When W2PtSi5 (P4/mmm) is calculated with PET-OMat-S (machine-learned potential) (remark: without LO-TO splitting), the highest optical phonon frequency at Γ is 301 cm⁻¹.

We ran r²SCAN+D4 on rock-salt LaS (Fm-3m) and found that its V/N is 25.2 Å^3/atom. In the lab, LaS (Fm-3m) shows a volume of 25.08 Å³/atom (diffraction).

When monoclinic RbTaO3 (C2/m) (+1.2% uniaxial strain along [010]) is calculated with PBEsol, the longest O–X distance (X = first-shell neighbor) is 2.073 angstrom and the mean transverse normal strain is -0.373 %.

We ran HSE06@PBE on AlIn₃P₃As (No. 38) and found that its calculated bandgap is 1.67 eV.

We ran r2SCAN on TiSF2 (P4/mmm) (on the lattice of HfSF2) and found that its nearest-neighbor distance averaged over all atoms is 2.155 angstrom and its mean Ti-site bond distance (CN = 4) is 2.067 angstrom.

We ran PBEsol on Sn₂CGe (No. 6) and found that its formation enthalpy is 0.45 eV/atom.

We ran PBEsol on Ta₂GeC (No. 115) and found that its DOS near EF (about ±0.2 eV) is 0.638 states/eV per atom and its mean magnitude of the group velocity on the Fermi surface is 3.252 10⁵ m/s.

We ran LDA on Cd₂SeTe (No. 115) and found that its calculated bandgap is 0.34 eV.

When K2ClBr (R-3m) (-3% biaxial strain in the (0001) plane) is calculated with BLYP, the lowest q = 0 optical phonon frequency ν_opt (minus sign if imaginary) is 77.16 cm⁻¹.

When CdAlInO₄ (No. 160) is calculated with PBE (remark: without LO-TO splitting), the highest optical phonon frequency at Γ is 645 cm⁻¹.

We ran PET-OMAD-S+D3(BJ) (machine-learned potential) on ZrHf₂S₆ (No. 164) (-0.75% (0001) biaxial strain) and found that its V/N is 20.1 Å^3/atom.

We ran PBE on hcp Pd (relaxed from hcp) and found that its incompressibility is 166 GPa. When Pd (Fm-3m) is measured, the bulk modulus is 180.8 GPa (298 K, isothermal).

When theta-Al₂O₃ (-1% [001] uniaxial strain) is calculated with rigid-ion Morse (force field), the strain energy is 0.692 meV per atom and the σ (uniaxial, tension positive) is -2.404 GPa.

We ran MACE-MPA-0 (machine-learned potential) on W₂InCuO₈ (No. 3) (remark: without LO-TO splitting) and found that its highest optical phonon frequency at Γ is 787 cm⁻¹.

When cubic TiBaO₃ (No. 221) (+3% (001) biaxial strain) is calculated with PBEsol+U, the directional harmonic mean hole mass ⟨1/mh*⟩⁻¹ is 1.125 m₀, the strain energy is 22.17 meV per atom and the direction-averaged in-plane stress σip (positive for tension) is 8.945 GPa.

We ran PBE+U on VRbO₂F₂ (No. 62) and found that its formation enthalpy is -2.71 eV/atom.

When WTiO₅ (No. 31) is calculated with PBEsol, the V/N is 13.1 Å^3/atom.

When Cu₃AgO₂ (No. 166) is calculated with PBE+U+D3(BJ) (remark: doubtful: the gap is so narrow that the bands may be inverted), the directional harmonic mean hole mass ⟨1/mh*⟩⁻¹ is 0.557 m₀.

When Al₁₀TiW (No. 149) is calculated with PET-OMat-S (machine-learned potential), the elastic stiffness constant C44 is 92.37 GPa.

When WS3 (P4/mbm) is calculated with PBEsol, the formation enthalpy is -0.16 eV/atom.

When a 2D form of SnSe (-2% equibiaxial in-plane strain) is calculated with PET-OMat-S (machine-learned potential) (remark: without LO-TO splitting), the highest optical phonon frequency at Γ is 190 cm⁻¹.

When orthorhombic perovskite SnSrO₃ (No. 62) is calculated with PBEsol+D3(BJ), the relative energy vs. the Pm3̄m polymorph is -53.02 meV per atom.

When GaInSe₂ (No. 160) (+4.5% [11̄00] uniaxial strain) is calculated with PBEsol+D3(BJ), the V/N is 25.5 Å^3/atom.

When zinc-blende InSb (F-43m) is calculated with PBEsol, the lattice constant a is 6.497 angstrom, the density is 5.730 g/cm3 and the nearest-neighbor distance averaged over all atoms is 2.813 angstrom. Experimentally, InSb (F-43m) has a = 6.48 Å (cubic) and a density of 5.78 g/cm³ (300 K).